Computed values

Compound & Space group & Theory & Remark & Result & measured \\
\hline
rhombohedral Co$_3$AlO$_6$ & R$\bar{3}$, rhombohedral & DFT-r2SCAN & - & aa component of the lattice thermal conductivity tensor at 300 K (BTE with r2SCAN force constants) 51.58 W/mK; b-axis κ$_l$ at T = 300 K obtained by solving the BTE with the r²SCAN functional 51.58 W/mK; c-axis lattice thermal conductivity at 300 K from the Boltzmann transport equation with r2SCAN 49.62 W/mK; cutoff MFP giving half of the total lattice thermal conductivity at 300 K by the BTE with the r2SCAN meta-GGA 126.7 nm; κ$_L$ (avg., isotopically pure, 300 K, r2SCAN-BTE) 50.97 W/mK; 4-phonon to total scattering rate ratio for heat-carrying modes (phonon BTE, r2SCAN, 300 K) 1.3 % & - \\
scheelite-type PbWO$_4$ & I4$_1$/a, tetragonal & DFT-r2SCAN & - & aa component of the lattice thermal conductivity tensor at 300 K (BTE with r2SCAN force constants) 1.48 W/mK; b-axis κ$_l$ at T = 300 K obtained by solving the BTE with the r²SCAN functional 1.48 W/mK; c-axis lattice thermal conductivity at 300 K from the Boltzmann transport equation with r2SCAN 1.39 W/mK; cutoff MFP giving half of the total lattice thermal conductivity at 300 K by the BTE with the r2SCAN meta-GGA 4.0 nm; κ$_L$ (avg., isotopically pure, 300 K, r2SCAN-BTE) 1.45 W/mK; 4-phonon to total scattering rate ratio for heat-carrying modes (phonon BTE, r2SCAN, 300 K) 16.9 % & - \\
orthorhombic ordered BeGe$_{0.5}$Si$_{0.5}$N$_2$ & Pmc2$_1$, orthorhombic & DFT-r2SCAN & - & aa component of the lattice thermal conductivity tensor at 300 K (BTE with r2SCAN force constants) 149.75 W/mK; b-axis κ$_l$ at T = 300 K obtained by solving the BTE with the r²SCAN functional 43.29 W/mK; c-axis lattice thermal conductivity at 300 K from the Boltzmann transport equation with r2SCAN 81.33 W/mK; cutoff MFP giving half of the total lattice thermal conductivity at 300 K by the BTE with the r2SCAN meta-GGA 128.1 nm; κ$_L$ (avg., isotopically pure, 300 K, r2SCAN-BTE) 108.69 W/mK; 4-phonon to total scattering rate ratio for heat-carrying modes (phonon BTE, r2SCAN, 300 K) 2.0 % & - \\
Sr3Hg3Sb4 & P2/m & DFT-r2SCAN & without scattering by electrons; metallic, and in good metals electrons carry most of the heat; the lattice part leaves out scattering by electrons, so may be too high & aa component of the lattice thermal conductivity tensor at 300 K (BTE with r2SCAN force constants) 0.32 W/mK; b-axis κ$_l$ at T = 300 K obtained by solving the BTE with the r²SCAN functional 0.62 W/mK; c-axis lattice thermal conductivity at 300 K from the Boltzmann transport equation with r2SCAN 0.34 W/mK; κ$_L$ (avg., isotopically pure, 300 K, r2SCAN-BTE) 0.43 W/mK; LTC in the direction of easiest heat flow at 300 K from the phonon Boltzmann equation at the r2SCAN level 0.62 W/mK & - \\
orthorhombic MgSiN$_2$ & - & r²SCAN+rVV10 & - & aa component of the lattice thermal conductivity tensor at 300 K (BTE with r2SCAN force constants) 54.49 W/mK; b-axis κ$_l$ at T = 300 K obtained by solving the BTE with the r²SCAN functional 62.59 W/mK; c-axis lattice thermal conductivity at 300 K from the Boltzmann transport equation with r2SCAN 61.83 W/mK; cutoff MFP giving half of the total lattice thermal conductivity at 300 K by the BTE with the r2SCAN meta-GGA 221.0 nm; κ$_L$ (avg., isotopically pure, 300 K, r2SCAN-BTE) 62.49 W/mK; 4-phonon to total scattering rate ratio for heat-carrying modes (phonon BTE, r2SCAN, 300 K) 2.0 % & thermal conductivity 23 W/(m K) (polycrystal, 300 K), thermal conductivity 23 W/(m K) (ceramic, 300 K) \\
orthorhombic NaDyF$_4$ & Pnma, orthorhombic & DFT-r2SCAN & - & aa component of the lattice thermal conductivity tensor at 300 K (BTE with r2SCAN force constants) 1.89 W/mK; b-axis κ$_l$ at T = 300 K obtained by solving the BTE with the r²SCAN functional 3.02 W/mK; c-axis lattice thermal conductivity at 300 K from the Boltzmann transport equation with r2SCAN 1.25 W/mK; cutoff MFP giving half of the total lattice thermal conductivity at 300 K by the BTE with the r2SCAN meta-GGA 7.9 nm; κ$_L$ (avg., isotopically pure, 300 K, r2SCAN-BTE) 2.05 W/mK; 4-phonon to total scattering rate ratio for heat-carrying modes (phonon BTE, r2SCAN, 300 K) 15.0 % & - \\
monoclinic NaInSb$_2$ & P2$_1$, monoclinic & r²SCAN+rVV10 & - & aa component of the lattice thermal conductivity tensor at 300 K (BTE with r2SCAN force constants) 0.69 W/mK; b-axis κ$_l$ at T = 300 K obtained by solving the BTE with the r²SCAN functional 0.59 W/mK; c-axis lattice thermal conductivity at 300 K from the Boltzmann transport equation with r2SCAN 0.29 W/mK; cutoff MFP giving half of the total lattice thermal conductivity at 300 K by the BTE with the r2SCAN meta-GGA 13.9 nm; κ$_L$ (avg., isotopically pure, 300 K, r2SCAN-BTE) 0.52 W/mK; 4-phonon to total scattering rate ratio for heat-carrying modes (phonon BTE, r2SCAN, 300 K) 21.3 % & - \\
triclinic Sr$_2$EuMgSi$_2$O$_8$ & P$\bar{1}$, triclinic & DFT-r2SCAN & without scattering by spins & aa component of the lattice thermal conductivity tensor at 300 K (BTE with r2SCAN force constants) 1.93 W/mK; b-axis κ$_l$ at T = 300 K obtained by solving the BTE with the r²SCAN functional 1.98 W/mK; c-axis lattice thermal conductivity at 300 K from the Boltzmann transport equation with r2SCAN 1.55 W/mK; κ$_L$ (avg., isotopically pure, 300 K, r2SCAN-BTE) 1.81 W/mK; LTC in the direction of easiest heat flow at 300 K from the phonon Boltzmann equation at the r2SCAN level 2.00 W/mK & - \\
Mg2B2O5 & P-1 & DFT-r2SCAN & - & aa component of the lattice thermal conductivity tensor at 300 K (BTE with r2SCAN force constants) 12.17 W/mK; b-axis κ$_l$ at T = 300 K obtained by solving the BTE with the r²SCAN functional 10.81 W/mK; c-axis lattice thermal conductivity at 300 K from the Boltzmann transport equation with r2SCAN 10.35 W/mK; cutoff MFP giving half of the total lattice thermal conductivity at 300 K by the BTE with the r2SCAN meta-GGA 34.1 nm; κ$_L$ (avg., isotopically pure, 300 K, r2SCAN-BTE) 11.40 W/mK; 4-phonon to total scattering rate ratio for heat-carrying modes (phonon BTE, r2SCAN, 300 K) 8.1 % & - \\
orthorhombic CdGeAsP & I2$_1$2$_1$2$_1$, orthorhombic & DFT-r2SCAN & - & aa component of the lattice thermal conductivity tensor at 300 K (BTE with r2SCAN force constants) 8.38 W/mK; b-axis κ$_l$ at T = 300 K obtained by solving the BTE with the r²SCAN functional 8.66 W/mK; c-axis lattice thermal conductivity at 300 K from the Boltzmann transport equation with r2SCAN 7.91 W/mK; cutoff MFP giving half of the total lattice thermal conductivity at 300 K by the BTE with the r2SCAN meta-GGA 239.8 nm; κ$_L$ (avg., isotopically pure, 300 K, r2SCAN-BTE) 8.47 W/mK; 4-phonon to total scattering rate ratio for heat-carrying modes (phonon BTE, r2SCAN, 300 K) 11.9 % & - \\
Y2Si7O2 & R-3m & DFT-r2SCAN & - & aa component of the lattice thermal conductivity tensor at 300 K (BTE with r2SCAN force constants) 24.31 W/mK; b-axis κ$_l$ at T = 300 K obtained by solving the BTE with the r²SCAN functional 24.31 W/mK; cutoff MFP giving half of the total lattice thermal conductivity at 300 K by the BTE with the r2SCAN meta-GGA 40.4 nm; κ$_L$ (avg., isotopically pure, 300 K, r2SCAN-BTE) 19.06 W/mK; 4-phonon to total scattering rate ratio for heat-carrying modes (phonon BTE, r2SCAN, 300 K) 4.5 %; LTC in the direction of easiest heat flow at 300 K from the phonon Boltzmann equation at the r2SCAN level 24.31 W/mK & - \\
orthorhombic Rb$_{10}$Cu$_2$Cd$_3$Sn$_3$Sb$_2$ & Cmcm, orthorhombic & DFT-r2SCAN & - & aa component of the lattice thermal conductivity tensor at 300 K (BTE with r2SCAN force constants) 0.47 W/mK; b-axis κ$_l$ at T = 300 K obtained by solving the BTE with the r²SCAN functional 0.36 W/mK; c-axis lattice thermal conductivity at 300 K from the Boltzmann transport equation with r2SCAN 0.48 W/mK; cutoff MFP giving half of the total lattice thermal conductivity at 300 K by the BTE with the r2SCAN meta-GGA 13.7 nm; κ$_L$ (avg., isotopically pure, 300 K, r2SCAN-BTE) 0.44 W/mK; 4-phonon to total scattering rate ratio for heat-carrying modes (phonon BTE, r2SCAN, 300 K) 16.0 % & - \\